orthorhombic K₅CuO₂I₂ (Pbam, No. 55) was studied in r²SCAN, where its calculated density equals 3.33 g/cm³, its decomposition energy ΔEd (compound minus competing phases) equals -10 meV per atom and its atomisation energy per atom equals 3.04 eV per atom. orthorhombic HfCuAl (Cmcm, No. 63) was studied in r²SCAN, where its net magnetic moment μ equals 0.3 μB/atom. Within r2SCAN+rVV10, tetragonal FeS (iron(II) sulfide) (I-4m2, No. 119) is found to have a formation energy of -0.5 eV per atom. Measurements on FeS (α, P-62c) find a formation enthalpy of -23.9 kcal/mol (298 K). ZnAl2S4 (Fd-3m) was studied in GGA-PBE, where its atomic volume equals 18 Å^3/atom. Experimentally, it has a volume of 17.88 Å³/atom (diffraction). Within r²SCAN, Ce4NiSb4 (Immm) is found to have an atomic volume of 30 Å^3/atom. tetragonal CrSnF₄ (I4/mcm, No. 140) (start: HSE06) was studied in spin-polarised G₀W₀@HSE06, where its separation between the conduction band edge and the lowest unoccupied d level in G₀W₀ starting from HSE06 equals 1.55 eV. SiPS2 (P2/m) was studied in r2SCAN+rVV10, where its calculated density equals 2.30 g/cm³, its decomposition energy ΔEd (compound minus competing phases) equals 59 meV per atom and its atomisation energy per atom equals 4.13 eV per atom. Within r²SCAN, NaMn2CuAs2 (I41md) is found to have a lowest energy among non-FM spin configurations, referenced to FM of -425 meV per magnetic atom.